Computed values

With PET-OMAD-S (machine-learned potential), we obtain for ordered Hg₀.₂Mg₀.₈S₀.₄Te₀.₆ [R3m] (remark: without LO-TO splitting) a highest phonon wavenumber at q = 0 (without LO–TO splitting) of 363 1/cm.
With GGA-PBEsol, we obtain for HfMn₂Cu [P4/mmm] (remark: without LO-TO splitting) a highest phonon wavenumber at q = 0 (without LO–TO splitting) of 217 1/cm.
Calculations on AgAu2PdIn2 [P3m1] with MACE-MPA-0 (machine-learned potential) (remark: without LO-TO splitting) yield a highest phonon wavenumber at q = 0 (without LO–TO splitting) of 140 1/cm.
With MACE-MPA-0 (machine-learned potential), we obtain for Lu₄AuCu₂Ga [R-3m] (remark: without LO-TO splitting) a highest phonon wavenumber at q = 0 (without LO–TO splitting) of 125 1/cm.
Calculations on Sc₂OS₂ [P4/nmm] with HSE06+D3(BJ) (remark: without LO-TO splitting) yield a highest phonon wavenumber at q = 0 (without LO–TO splitting) of 625 1/cm.
Calculations on Fe₈GaN₄ [I4/m] with MACE-MPA-0 (machine-learned potential) (remark: without LO-TO splitting) yield a highest phonon wavenumber at q = 0 (without LO–TO splitting) of 464 1/cm.
With SevenNet-l3i5 (machine-learned potential), we obtain for BaSr3Mg4Bi4S2 [Amm2] (remark: without LO-TO splitting) a highest phonon wavenumber at q = 0 (without LO–TO splitting) of 401 1/cm.
With SevenNet-0+D3(BJ) (machine-learned potential), we obtain for C₈H₁₀INO [P-1] (remark: without LO-TO splitting) a highest phonon wavenumber at q = 0 (without LO–TO splitting) of 3206 1/cm.
With r²SCAN+D3(BJ), we obtain for C6H4N2Se [P21/c] (at 6 GPa) (remark: without LO-TO splitting) a highest phonon wavenumber at q = 0 (without LO–TO splitting) of 3263 1/cm.
Calculations on Ce₂LiCuO₂S₂ [P2₁/m] with SevenNet-l3i5 (machine-learned potential) (remark: without LO-TO splitting) yield a highest phonon wavenumber at q = 0 (without LO–TO splitting) of 406 1/cm.
With GGA-PBEsol, we obtain for Mn3FeGe2F12 [C2] (remark: without LO-TO splitting) a highest phonon wavenumber at q = 0 (without LO–TO splitting) of 427 1/cm.
With MACE-MPA-0 (machine-learned potential), we obtain for LaAs2O4I [P4/mmm] (remark: without LO-TO splitting) a highest phonon wavenumber at q = 0 (without LO–TO splitting) of 452 1/cm.
Calculations on CdTa2Mo [P4/mmm] with PET-MAD-S 1.6 (machine-learned potential) (remark: without LO-TO splitting) yield a highest phonon wavenumber at q = 0 (without LO–TO splitting) of 203 1/cm.
Calculations on Ba4Ni [Pm-3m] with MACE-MPA-0 (machine-learned potential) (remark: without LO-TO splitting) yield a highest phonon wavenumber at q = 0 (without LO–TO splitting) of 97 1/cm.
With EAM (force field), we obtain for Co₃Pt₈ [C2/m] (remark: without LO-TO splitting) a highest phonon wavenumber at q = 0 (without LO–TO splitting) of 226 1/cm.
With rVV10, we obtain for thiourea (thiocarbamide) [Pnma] (3 GPa) (remark: without LO-TO splitting) a highest phonon wavenumber at q = 0 (without LO–TO splitting) of 3411 1/cm. In experiments on CH4N2S (Pnma) at ambient pressure, the highest zone-centre phonon is 3377 cm⁻¹ (powder, FTIR transmission).
With rVV10, we obtain for C₁₈H₁₀Cl₂N₂O₄ [P2₁/c] (remark: doubtful: the cell isn't fully relaxed; without LO-TO splitting) a highest phonon wavenumber at q = 0 (without LO–TO splitting) of 3141 1/cm.
Calculations on Hg₂ZnSSe₂ [Cmc2₁] with PET-MAD-S 1.6 (machine-learned potential) (remark: without LO-TO splitting) yield a highest phonon wavenumber at q = 0 (without LO–TO splitting) of 297 1/cm.
Calculations on Cs₂TiF₂Br₄ [C2/m] with SevenNet-0+D3(BJ) (machine-learned potential) (remark: without LO-TO splitting) yield a highest phonon wavenumber at q = 0 (without LO–TO splitting) of 609 1/cm.
With PET-OMAD-S+D3(BJ) (machine-learned potential), we obtain for SiH₈ [I-4m2] (0.5 GPa) (remark: without LO-TO splitting) a highest phonon wavenumber at q = 0 (without LO–TO splitting) of 4084 1/cm.
With PET-OMat-S (machine-learned potential), we obtain for MgZnSn [P63/mmc] (remark: without LO-TO splitting) a highest phonon wavenumber at q = 0 (without LO–TO splitting) of 266 1/cm.
Calculations on MoIr₃Co₂ [C2/m] with MACE-MPA-0 (machine-learned potential) (remark: without LO-TO splitting) yield a highest phonon wavenumber at q = 0 (without LO–TO splitting) of 190 1/cm.
Calculations on Cr3HfCN3 [P4/mmm] with PET-OMat-S (machine-learned potential) (remark: without LO-TO splitting) yield a highest phonon wavenumber at q = 0 (without LO–TO splitting) of 720 1/cm.
With PET-OMat-S (machine-learned potential), we obtain for Co3Cu3Sn2 [Amm2] (remark: without LO-TO splitting) a highest phonon wavenumber at q = 0 (without LO–TO splitting) of 237 1/cm.
With PET-OMAD-S (machine-learned potential), we obtain for Mo₂In₂C [P6₃/mmc] (remark: without LO-TO splitting) a highest phonon wavenumber at q = 0 (without LO–TO splitting) of 616 1/cm.
Calculations on Co₂PtMn [Pmmm] with PET-OMat-S (machine-learned potential) (remark: not the ground state; without LO-TO splitting) yield a highest phonon wavenumber at q = 0 (without LO–TO splitting) of 249 1/cm.
Calculations on Hg₃SeTe₂ [I-4m2] (4 GPa) with r²SCAN (remark: without LO-TO splitting) yield a highest phonon wavenumber at q = 0 (without LO–TO splitting) of 166 1/cm.
Calculations on rock-salt zirconium(III) nitride with vdW-DF (remark: without LO-TO splitting) yield a highest phonon wavenumber at q = 0 (without LO–TO splitting) of 458 1/cm.
With GGA-PBEsol, we obtain for Ac₂SeTeCl₂ [P-3m1] (remark: without LO-TO splitting) a highest phonon wavenumber at q = 0 (without LO–TO splitting) of 255 1/cm.
Calculations on Nb₂Cr₂CN₂ [Imm2] with SevenNet-0 (machine-learned potential) (remark: without LO-TO splitting) yield a highest phonon wavenumber at q = 0 (without LO–TO splitting) of 562 1/cm.
Calculations on C₁₀H₁₀Cl₄N₂Pt [C2/m] (1.5 GPa) with r²SCAN+D3(BJ) (remark: without LO-TO splitting) yield a highest phonon wavenumber at q = 0 (without LO–TO splitting) of 3259 1/cm.
Calculations on Ni₃In₂ [P-3m1] with MACE-MPA-0 (machine-learned potential) (remark: without LO-TO splitting) yield a highest phonon wavenumber at q = 0 (without LO–TO splitting) of 198 1/cm.